Ag3CuS2 (I41/amd): calculated and measured properties

Band gap. Calculations give 1.69 eV with PBE0, 0.16 eV with optB88-vdW, 0.94 eV with mTASK, on the r2SCAN structure, 0.00 eV with DFT (LDA), 0.47 eV with DFT-r2SCAN, 0.00 eV with revPBE+D3, 0.12 eV with rVV10, 0.00 eV with revTPSS, 0.98 eV with DFT-HSE06, 1.17 eV with PBEsol-1/2, on the r2SCAN structure, 0.27 eV with r2SCAN+D3, 0.00 eV with DFT-PBEsol, 0.23 eV with DFT-PBE and 0.82 eV with LAK, on the r2SCAN structure. Experiment gives 1.05 eV (tetragonal, 298 K, direct, approximate value).

Density. Calculations give 6.82 g/cm³ with DFT-r2SCAN. Experiment gives 6.82 g/cm³ (jalpaite), 6.76 g/cm³ (jalpaite) and 6.827 g/cm³ (jalpaite, X-ray density from cell).

Volume. Calculations give 19.19 Å³/atom with PBE0, 18.33 Å³/atom with DFT-r2SCAN, 19.02 Å³/atom with rVV10, 16.41 Å³/atom with DFT (LDA), 20.1 Å³/atom with BEEF-vdW, 19.25 Å³/atom with DFT-PBE, 18.6 Å³/atom with optB88-vdW, 19.27 Å³/atom with DFT-HSE06, 17.25 Å³/atom with revTPSS, 17.45 Å³/atom with AM05, 17.69 Å³/atom with r2SCAN+D4, 17.74 Å³/atom with optB86b-vdW, 22.17 Å³/atom with B3LYP and 17.1 Å³/atom with DFT-PBEsol. Measurements give 18.41 Å³/atom (diffraction).

Lattice constant a. Calculations give 8.937 Å with DFT-HSE06, 8.537 Å with DFT-r2SCAN, 8.256 Å with MS2, 8.646 Å with rVV10, 8.531 Å with SCAN, 7.932 Å with DFT (LDA), 8.908 Å with PBE0, 8.905 Å with DFT-PBE, 9.487 Å with RPBE, 8.095 Å with HSE06+D3, 8.028 Å with revPBE+D3, 8.398 Å with AM05, 9.834 Å with vdW-DF2 and 8.168 Å with DFT-PBEsol. Experiment gives 8.671 Å (diffraction).

Lattice constant c. Calculations give 12.62 Å with revTPSS, 12.52 Å with DFT (LDA), 12.55 Å with r2SCAN+D4, 12.03 Å with r2SCAN-L, 12.54 Å with vdW-DF-cx, 12.08 Å with OFR2, 11.58 Å with DFT-HSE06, 12.42 Å with vdW-DF3-opt2, 11.2 Å with B3LYP, 11.46 Å with vdW-DF2, 11.65 Å with DFT-PBE, 11.61 Å with PBE0, 12.27 Å with DFT-PBEsol and 11.99 Å with DFT-r2SCAN. Experiment gives 11.788 Å (tetragonal jalpaite, powder, 300 K, diffraction), 11.757 Å (diffraction), 11.756 Å (jalpaite) and 11.757 Å (jalpaite, 298 K).